First-principles data

HSE06 hybrid DFT gives B2 Ca1 Ga2 O7 [No. 40] a volume per atom of 13.7 Å³ per atom. r2SCAN meta-GGA predicts that Al1 Nb4 [No. 139] has a bulk modulus of 167 GPa. DFT (PBE) gives BaHI (barium hydride iodide) [No. 129] a crystal density of 4.97 g/cm^3, an E_compound − E_competing phases of -36 meV per atom and an E_coh per atom of 3.06 eV/atom. Experiment gives BaHI (P4/nmm) a density of 4.8 g/cm³ (PbClF type, 298 K). r2SCAN+rVV10 gives Hf3Sn2Se8 [R-3m] a volume per atom of 28.4 Å³ per atom. r2SCAN meta-GGA predicts that AgRuF7 [C2/m] has a maximum local magnetic moment of 1.54 μB, a volume magnetization μ0M of 0.00 T and a FM stabilisation energy against the most favourable competing order of -5 meV per magnetic atom. DFT (PBE) gives Mn2RhIr [P4/mmm] a crystal density of 12.60 g/cm^3, an E_compound − E_competing phases of 5 meV per atom, an E_coh per atom of 5.50 eV/atom and a DOS(EF) of 0.53 per eV per atom. DFT (PBE) predicts that Ho3Pt4Al4 [Immm] has a formation energy of -1.13 eV/atom. r2SCAN+U gives F1 Fr4 Mn1 O4 [No. 11] a crystal density of 5.89 g/cm^3 and an E_compound − E_competing phases of 42 meV per atom. HSE06 hybrid DFT predicts that SrCeN2 [R-3m] has a calculated direct band gap of 0.85 eV. r2SCAN meta-GGA predicts that B2 In1 La1 O6 [No. 167] has a net spin moment of 0.00 μB per atom. r2SCAN+rVV10 predicts that ordered Cs0.5Li0.5Cl [No. 119] has a volume per atom of 27.0 Å³ per atom. r2SCAN+U predicts that Co1 F4 Na2 [No. 55] (remark: the magnetic order is undecided) has a maximum local magnetic moment of 2.62 μB, a volume magnetization μ0M of 0.00 T and a FM stabilisation energy against the most favourable competing order of 0.0 meV per magnetic atom. r2SCAN meta-GGA predicts that K2ZnCl2F2 [I4/mmm] has a volume per atom of 19.6 Å³ per atom. DFT (PBE) predicts that B5 Ir4 [No. 12] has a net spin moment of 0.00 μB per atom. HSEsol gives RbCuZn3S4 [R3m] a volume per atom of 20.2 Å³ per atom. RPBE gives C2 Ti1 W1 [No. 194] (compare: mixture) an electronic band gap from the Hammer–Hansen–Nørskov (RPBE) functional of 0.00 eV. r2SCAN meta-GGA predicts that Ca1 Ni3 [No. 166] has a net spin moment of 0.26 μB per atom. r2SCAN meta-GGA predicts that ZnSO4 (zinc sulphate) [No. 218] has a high-frequency dielectric constant ε∞ (r2SCAN) of 2.02. r2SCAN meta-GGA gives Al1 Cu1 Sc1 [No. 63] a formation energy of -0.46 eV/atom. HSE06 hybrid DFT predicts that Co1 F6 Fe1 [No. 14] has a net spin moment of 0.00 μB per atom. PBEsol+DMFT at 600 K gives Co1 O6 Pb2 Te1 [No. 148] a magnetic-ion contribution to the states at the poorer edge of the DMFT gap (0 if there is no gap or a wide band sets it) of 23 % and a mean persistent Co moment (DMFT) of 2.8 μB. DFT (PBE) gives Na4 O5 W1 [No. 2] a formation energy of -1.98 eV/atom. DFT (PBE) gives Al1 Cs1 Te4 Zn2 [No. 40] a volume per atom of 37.9 Å³ per atom. PBE+U linear response, Monte Carlo gives Co1 Cs1 O2 [No. 15] (transition: Néel) an antiferromagnetic ordering temperature T_N from linear-response exchange parameters of 723 K. In experiments on Co1 Cs1 O2 (Cmce), the Néel temperature is 423.7 K (by muon-spin relaxation).